Calculated properties

Formula & Space group & Method & Remark & Formation energy [eV/atom] & observed \\
\hline
BaAgTeF & P4/nmm, no. 129 & PBE+D3(BJ) & - & -1.98 & - \\
TiWGe & P-62m, no. 189 & PBE & doubtful: it includes the strain energy of another functional's geometry & -0.21 & - \\
LiAgB2C2 & P-3m1, no. 164 & PET-OMat-S (machine-learned potential) & - & -0.02 & - \\
W2Mo2SeSTe6 & Pm & rev-vdW-DF2 & - & -0.30 & - \\
Sr2NbPbO6 & P4/mmm, no. 123 & PBE & doubtful: it includes the strain energy of another functional's geometry & -2.27 & - \\
Rb6PbO5 & I4mm, no. 107 & MACE-MPA-0 (machine-learned potential) & - & -1.17 & - \\
Cs4Sb3Br3 & Cm, no. 8 & PBE & - & -1.18 & - \\
NbTaCo4 & F-43m, no. 216 & SevenNet-0 (machine-learned potential) & - & -0.22 & - \\
BiGe2GaSe5 & P3m1, no. 156 & r2SCAN & doubtful: it includes the strain energy of another functional's geometry & -0.29 & - \\
iridium monosilicide (IrSi) & P213, no. 198 & revPBE & doubtful: it includes the strain energy of another functional's geometry & -0.54 & IrSi (Pnma): formation enthalpy -128.8 kJ/mol (powder, high-temperature direct synthesis calorimetry) \\
CsTe2O6 & Fd-3m & PBE & - & -1.14 & - \\
Mn3Fe5 & Im-3m, no. 229 & PET-OMat-S (machine-learned potential) & - & 0.07 & - \\